Computed values

Q: What does HISS+SOC give for molybdenum disulfide (MoS2) in P6_3mc?
A: The calculated band gap is 0.0 eV.

Task: estimate the HSE result for LiSrP in P63/mmc.
Answer: calculated band gap 2.1 eV

Task: estimate the HISS result for TaW5 in Cmmm (-3.6% uniaxial strain along [001], other dimensions held).
Answer: calculated band gap 0.0 eV

Task: estimate the HSE result for CdZnSe2 in R3m.
Answer: calculated band gap 1.7 eV
In experiments on CdZnSe2 (alloy, F-43m), the band gap is 2.1 eV (experimental value quoted from Adachi's 2009 compilation).

Q: What does r2SCAN+SOC give for CaHfZrIr2 in I-4m2?
A: The calculated band gap is 0.0 eV.

Task: estimate the HSE result for WV3Si3Ge in Pm.
Answer: calculated band gap 0.0 eV

Q: What does DFT-LDA give for TiAu2Cu in P4mm?
A: The calculated band gap is 0.0 eV.

Q: What does LC-ωPBE give for chalcopyrite CuAlSe2 in I-42d (+2.25% uniaxial strain along [110], other dimensions held)?
A: The calculated band gap is 7.1 eV.
As measured, unstrained CuAlSe2 (chalcopyrite, I-42d) has a band gap of 2.7 eV (298 K).